Hf2Ti2In2AlGa (Pmm2), 1 + 1 superlattice
functional: PET-OMat-S (machine-learned potential)
energy of formation: -0.28 eV/atom

pyrite-type RuO2
functional: optB88-vdW
remark: doubtful: it includes the strain energy of another functional's geometry
energy of formation: -1.33 eV/atom
experimental value: RuO2 (P42/mnm): formation enthalpy -305.1 kJ/mol (298 K, Kubaschewski thermochemical tables)

WTaAs2 (P21/c, #14), 2/2 superlattice
functional: DFT (PBEsol)
energy of formation: -0.28 eV/atom

RhNiTa2 (P2/m, #10), 2/2 superlattice
functional: MACE-MPA-0 (machine-learned potential)
energy of formation: -0.30 eV/atom

D022 Al3Ti
functional: r2SCAN meta-GGA
energy of formation: -0.44 eV/atom
experimental value: formation enthalpy -34 kcal/mol, or -0.369 eV/atom

Ba3PtAu8 (R-3m)
functional: r2SCAN+SOC
remark: doubtful: it includes the strain energy of another functional's geometry
energy of formation: -0.57 eV/atom

Mg4PdPtCu6 (R-3m), 1 + 1 superlattice
functional: r2SCAN meta-GGA
energy of formation: -0.33 eV/atom

InCdZr6 (F4132, #210), 2/2 superlattice
functional: DFT (PBEsol)
energy of formation: -0.22 eV/atom

YSiGe (P6/mmm, #191), 1/1 superlattice
functional: HSE06 hybrid DFT
energy of formation: -0.51 eV/atom

CdAg2AuSc4 (R-3m, #166)
functional: optPBE-vdW
energy of formation: -0.44 eV/atom

Pt4WMo (Pmmn, #59), 2/2 superlattice
functional: r2SCAN meta-GGA
energy of formation: -0.37 eV/atom

Co2Rh2RuAg (Pm, #6), 2/2 superlattice
functional: PET-OMat-S (machine-learned potential)
energy of formation: 0.21 eV/atom

In2SeS (P4/nmm, #129), 2/2 superlattice
functional: MACE-MPA-0 (machine-learned potential)
energy of formation: -0.41 eV/atom

HgZnBa2O4 (P2/m, #10), 1/1 superlattice
functional: rSCAN
energy of formation: -1.90 eV/atom

Ir2CoSi2 (P-3m1, #164)
functional: AM05
energy of formation: -0.65 eV/atom

Al2IrLu (Cmcm, #63)
functional: MACE-MPA-0 (machine-learned potential)
energy of formation: -0.86 eV/atom

Ti2TaNb (P21/m), 2 + 2 superlattice
functional: HSE06 hybrid DFT
remark: doubtful: it includes the strain energy of another functional's geometry
energy of formation: 0.08 eV/atom

ZnHg5SeSTe4 (P3m1, #156), 2/2 superlattice
functional: SevenNet-0 (machine-learned potential)
energy of formation: -0.23 eV/atom

Pd2S (P63/mmc, #194)
functional: r2SCAN+rVV10
energy of formation: -0.23 eV/atom

delafossite CoCuO2
functional: HSE06 hybrid DFT
remark: doubtful: it includes the strain energy of another functional's geometry
energy of formation: -1.14 eV/atom

InTi2 (Cmcm, #63)
functional: DFT (PBEsol)
energy of formation: -0.20 eV/atom

Al2ZnAg2Cu2Mn (P4mm, #99), 1/1 superlattice
functional: DFT (PBEsol)
energy of formation: -0.07 eV/atom

Mg2BaSb2 (I4/mmm, #139)
functional: DFT (PBEsol)
energy of formation: -0.75 eV/atom

InCo2Mg (P4/mmm, #123)
functional: DFT-LDA
remark: doubtful: it includes the strain energy of another functional's geometry
energy of formation: 0.06 eV/atom